First-principles data

Formula  Symmetry  Case  Method  Remark  Result  experiment
TiSnS₂Se₂  P3m1, No. 156  P at the Se position (PSe) (site 3 of 4), 1 in 16  HSE06+D3(BJ)  -  theoretical largest energy gap near the Fermi level 0.294 eV; theoretical HOMO-LUMO gap 0.000 eV  -
Cd5HgSSe5  R3  Sb substituting for Se (site 2 of 3), 1 in 20  PBEsol0  -  theoretical largest energy gap near the Fermi level 1.376 eV; theoretical HOMO-LUMO gap 1.376 eV; net μ_spin per cell 1 Bohr magnetons; maximum site-projected spin moment 0.388 Bohr magnetons  -
CsHg₂InTe₄  I222, No. 23  neutral interstitial Hg (Hgᵢ), 32-atom cell  DD-RSH-CAM  -  theoretical largest energy gap near the Fermi level 2.593 eV; theoretical HOMO-LUMO gap 2.593 eV  -
Li₂H₄O₂BrI  Pmm2, No. 25  -  HSE06  -  theoretical largest energy gap near the Fermi level 4.943 eV; theoretical HOMO-LUMO gap 4.943 eV  -
Ca₆TiO₈  Fm3̄m, No. 225  neutral interstitial O (Oᵢ), 30-atom cell  M06-SX  -  theoretical largest energy gap near the Fermi level 5.416 eV; theoretical HOMO-LUMO gap 5.416 eV  -
K4Ta3NbO12  Im-3m  neutral O vacancy (next to 2 Ta), 40-atom cell  DD-RSH-CAM  -  theoretical largest energy gap near the Fermi level 2.345 eV; theoretical HOMO-LUMO gap 0.000 eV; net μ_spin per cell 2 Bohr magnetons; maximum site-projected spin moment 0.143 Bohr magnetons  -
wurtzite InP  P6₃mc, No. 186  Ti at the In position (TiIn), 1 in 24  r2SCAN  doubtful: the run may have ended in a false, metastable or unconverged electronic or spin state  theoretical largest energy gap near the Fermi level 0.976 eV; theoretical HOMO-LUMO gap 0.000 eV  InP (P63mc): band gap = 1.42 eV (nanostructure, 300 K, photoluminescence)
Na₂CdSnO₄  P2/m, No. 10  neutral Sn on the Cd site (SnCd), 32-atom cell  N12  -  theoretical largest energy gap near the Fermi level 1.272 eV; theoretical HOMO-LUMO gap 0.000 eV  -
Al₃PAs₂  P6₃mc, No. 186  Si at the As position (SiAs) (site 1 of 2), 1 in 16  r2SCAN0  -  theoretical largest energy gap near the Fermi level 2.019 eV; theoretical HOMO-LUMO gap 0.000 eV  -
zinc-blende GaAs  F4̄3m, No. 216  Re at the Ga position (ReGa), 1 in 16  evGW0@r2SCAN  -  theoretical largest energy gap near the Fermi level 0.948 eV; theoretical HOMO-LUMO gap 0.948 eV  undoped GaAs (zincblende, F-43m): band gap = 1.42 eV (300 K, spectroscopic ellipsometry)
K₂TiBr₄I₂  C2/m, No. 12  -  AM05  -  theoretical largest energy gap near the Fermi level 1.244 eV; theoretical HOMO-LUMO gap 1.244 eV  -
CsAuSe₂S  C2/c, No. 15  neutral vacancy on the Se sublattice (VSe), 30-atom cell  SCAN+rVV10  -  theoretical largest energy gap near the Fermi level 1.459 eV; theoretical HOMO-LUMO gap 1.459 eV  -
Y₃CuSnS₇  P6₃, No. 173  Bi at the S position (BiS) (site 1 of 3), 1 in 14  WC  doubtful: the moment doesn't fit the electron count, so bands are partly filled on this k-mesh  theoretical largest energy gap near the Fermi level 0.611 eV; theoretical HOMO-LUMO gap 0.000 eV  -
KB3H8  P21/m  -  HSEsol  -  theoretical largest energy gap near the Fermi level 7.070 eV; theoretical HOMO-LUMO gap 7.070 eV  -
In2Si2O7  Fd-3m  As substituting for O (4-fold site), 1 in 28  r2SCANh  doubtful  theoretical largest energy gap near the Fermi level 1.258 eV; theoretical HOMO-LUMO gap 1.258 eV  -
SrAg₂S₂  Fddd, No. 70  K at the Sr position (KSr), 1 in 6  WC  -  theoretical largest energy gap near the Fermi level 2.010 eV; theoretical HOMO-LUMO gap 0.000 eV  -
2H-SnS2  P-3m1  -  DD-RSH-CAM  -  theoretical largest energy gap near the Fermi level 2.575 eV; theoretical HOMO-LUMO gap 2.575 eV  band gap = 2.3 eV (hexagonal)
Ga₄Al₃As₇  C2, No. 5  neutral vacancy on the Al sublattice (VAl) (site 1 of 2), 28-atom cell  PBEsol  doubtful: the moment doesn't fit the electron count, so bands are partly filled on this k-mesh  theoretical largest energy gap near the Fermi level 0.794 eV; theoretical HOMO-LUMO gap 0.000 eV  -
Ga₂AlSb₃  Cmc2₁, No. 36  P at the Sb position (PSb) (next to 2 Al and 2 Ga), 1 in 24  HSE12  -  theoretical largest energy gap near the Fermi level 1.204 eV; theoretical HOMO-LUMO gap 1.204 eV  -
ZnInAlTe₄  I4̄, No. 82  -  r2SCAN+D3(BJ)  -  theoretical largest energy gap near the Fermi level 1.549 eV; theoretical HOMO-LUMO gap 1.549 eV  -
In₇GaP₇As  Pm, No. 6  -  optB86b-vdW  -  theoretical largest energy gap near the Fermi level 0.394 eV; theoretical HOMO-LUMO gap 0.394 eV  -
GaI₂  C2/m, No. 12  neutral vacancy on the Ga sublattice (VGa), 24-atom cell  HISS  -  theoretical largest energy gap near the Fermi level 1.698 eV; maximum site-projected spin moment 0.175 Bohr magnetons  -
KCd₂Zn₂As₃  R3̄m, No. 166  -  r2SCAN  -  theoretical largest energy gap near the Fermi level 0.293 eV; theoretical HOMO-LUMO gap 0.293 eV  -
GaAl₆BN₈  F4̄3m, No. 216  neutral Li interstitial (Liᵢ), 32-atom cell  PBE0  doubtful  theoretical largest energy gap near the Fermi level 2.660 eV; net μ_spin per cell 0.500 Bohr magnetons; maximum site-projected spin moment 0.137 Bohr magnetons  -
Al₇As₃Sb₄  R3m, No. 160  -  PBEsol  -  theoretical largest energy gap near the Fermi level 0.444 eV; theoretical HOMO-LUMO gap 0.444 eV  -
GaS  R3̄m, No. 166  Co at the Ga position (CoGa), 1 in 14  DD-r2SCANH  doubtful  theoretical largest energy gap near the Fermi level 1.194 eV  GaS (3-layer polytype, R-3m): band gap = 2.55 eV (film, room-temperature photoluminescence)
K₂RuF₂Cl₄  C2/m, No. 12  Cs at the K position (CsK), 1 in 8  HSE06  doubtful  theoretical largest energy gap near the Fermi level 2.228 eV  -
Ag₂Ga₂Se₃Po  C2, No. 5  As at the Se position (AsSe) (site 1 of 2), 1 in 12  r2SCAN  doubtful  theoretical largest energy gap near the Fermi level 0.335 eV  -
monoclinic Lu₂O₃  C2/m, No. 12  neutral interstitial Lu (Luᵢ), 30-atom cell  PBEsol  -  theoretical largest energy gap near the Fermi level 3.083 eV; theoretical HOMO-LUMO gap 0.000 eV  undoped Lu2O3 (cubic, Ia-3): band gap = 5.8 eV
orthorhombic LaYO₃  -  As at the O position (AsO) (4-fold site), 1 in 24  HSE06  -  theoretical largest energy gap near the Fermi level 2.723 eV; theoretical HOMO-LUMO gap 1.188 eV; net μ_spin per cell 1 Bohr magnetons; maximum site-projected spin moment 0.491 Bohr magnetons  -
Zn₂GeSiN₄  Pm, No. 6  neutral N on the Zn site (NZn) (4-fold site), 32-atom cell  HSE06  -  theoretical largest energy gap near the Fermi level 2.077 eV; theoretical HOMO-LUMO gap 2.077 eV; net μ_spin per cell 1 Bohr magnetons; maximum site-projected spin moment 0.406 Bohr magnetons  -
AgBO₂  C2/m, No. 12  -  r2SCAN  -  theoretical largest energy gap near the Fermi level 2.042 eV; theoretical HOMO-LUMO gap 2.042 eV  -